Calculated properties

[GGA-PBE] ordered CuAl0.5Ga0.5S2 (space group I-4) (remark: without LO-TO splitting): highest phonon wavenumber at q = 0 (without LO–TO splitting) = 416 cm⁻¹
[PET-OMat-S (machine-learned potential)] GeIn2S2Te2 (space group Imm2) (remark: without LO-TO splitting): highest phonon wavenumber at q = 0 (without LO–TO splitting) = 266 cm⁻¹
[Stillinger-Weber (force field)] MoSe2, sheet, -1.2% uniaxial strain in its plane, at right angles to a shortest lattice vector (remark: without LO-TO splitting): highest phonon wavenumber at q = 0 (without LO–TO splitting) = 403 cm⁻¹
[PET-OMAD-S+D3(BJ) (machine-learned potential)] ordered In0.25Ga0.75Se (space group P3m1) (remark: without LO-TO splitting): highest phonon wavenumber at q = 0 (without LO–TO splitting) = 300 cm⁻¹
[PET-OMat-S (machine-learned potential)] MnFePtNi5 (space group Pmm2) (remark: without LO-TO splitting): highest phonon wavenumber at q = 0 (without LO–TO splitting) = 267 cm⁻¹
[MACE-MPA-0 (machine-learned potential)] LiAg3O2 (space group R-3m) (remark: without LO-TO splitting): highest phonon wavenumber at q = 0 (without LO–TO splitting) = 752 cm⁻¹
[GGA-PBE] HgSO4 (space group F-43m) (remark: without LO-TO splitting): highest phonon wavenumber at q = 0 (without LO–TO splitting) = 1072 cm⁻¹
[GGA-PBEsol] ordered CdS0.6Se0.4 (space group R3m), -1% biaxial strain in the (0001) plane (remark: without LO-TO splitting): highest phonon wavenumber at q = 0 (without LO–TO splitting) = 293 cm⁻¹
[PBE+D3(BJ)] MgGeN2 (space group R3m) (remark: without LO-TO splitting): highest phonon wavenumber at q = 0 (without LO–TO splitting) = 793 cm⁻¹
[optB88-vdW] ordered Ge0.25Si0.75 (space group P21/m) (remark: without LO-TO splitting): highest phonon wavenumber at q = 0 (without LO–TO splitting) = 488 cm⁻¹ [experimental value: Ge0.25Si0.75 (diamond-type random alloy, Fd-3m): highest zone-centre phonon 502 cm⁻¹ (film, 300 K, Raman scattering)]
[DFT-LDA] ordered GaTe0.5S0.5 (space group R-3m) (remark: without LO-TO splitting): highest phonon wavenumber at q = 0 (without LO–TO splitting) = 170 cm⁻¹
[SevenNet-l3i5 (machine-learned potential)] NaMgNdHg (space group F-43m) (remark: not the ground state; without LO-TO splitting): highest phonon wavenumber at q = 0 (without LO–TO splitting) = 142 cm⁻¹
[DFT-LDA] Ga2AlP3 (space group P3m1) (remark: without LO-TO splitting): highest phonon wavenumber at q = 0 (without LO–TO splitting) = 449 cm⁻¹
[MACE-MPA-0+D3(BJ) (machine-learned potential)] ordered Zr0.5Ti0.5O2 (space group I-4m2), -3% biaxial strain in the (001) plane (remark: without LO-TO splitting): highest phonon wavenumber at q = 0 (without LO–TO splitting) = 684 cm⁻¹ [experimental value: unstrained Zr0.5Ti0.5O2 (zirconium titanate, Zr/Ti disordered, Pbcn): highest zone-centre phonon 790 cm⁻¹ (powder, Raman spectroscopy)]
[DFT-LDA] ordered Sn0.25Si0.75 (space group P3m1), on the lattice of GeSi3 (remark: without LO-TO splitting): highest phonon wavenumber at q = 0 (without LO–TO splitting) = 528 cm⁻¹
[Buckingham (force field)] TiO2-II (space group Pbcn), +0.8% uniaxial strain along [001] (remark: without LO-TO splitting): highest phonon wavenumber at q = 0 (without LO–TO splitting) = 842 cm⁻¹ [experimental value: unstrained TiO2 (rutile, P42/mnm): highest zone-centre phonon 826 cm⁻¹ (B2g, highest Raman-active mode)]
[r²SCAN] β-TeO3 (remark: without LO-TO splitting): highest phonon wavenumber at q = 0 (without LO–TO splitting) = 847 cm⁻¹
[DFT-LDA] ordered InP0.5As0.5 (space group P-4m2), -0.8% biaxial strain in the (110) plane (remark: without LO-TO splitting): highest phonon wavenumber at q = 0 (without LO–TO splitting) = 311 cm⁻¹
[GGA-PBEsol] SbSe3 (space group P4/mmm) (remark: without LO-TO splitting): highest phonon wavenumber at q = 0 (without LO–TO splitting) = 119 cm⁻¹
[PBE+D3(BJ)] MoWS4 (space group P-6m2), -0.5% biaxial strain in the (0001) plane (remark: without LO-TO splitting): highest phonon wavenumber at q = 0 (without LO–TO splitting) = 469 cm⁻¹
[EAM (force field)] Pt7Au (space group Fm-3m) (remark: without LO-TO splitting): highest phonon wavenumber at q = 0 (without LO–TO splitting) = 159 cm⁻¹
[DFT-LDA] Ga4Sb3P (space group P-43m) (remark: without LO-TO splitting): highest phonon wavenumber at q = 0 (without LO–TO splitting) = 316 cm⁻¹
[GGA-PBEsol] NaZnP (space group P63mc), on the lattice of NaSnP (remark: without LO-TO splitting): highest phonon wavenumber at q = 0 (without LO–TO splitting) = 369 cm⁻¹
[MACE-MPA-0 (machine-learned potential)] Sc2BiAlO6 (space group Cm) (remark: without LO-TO splitting): highest phonon wavenumber at q = 0 (without LO–TO splitting) = 690 cm⁻¹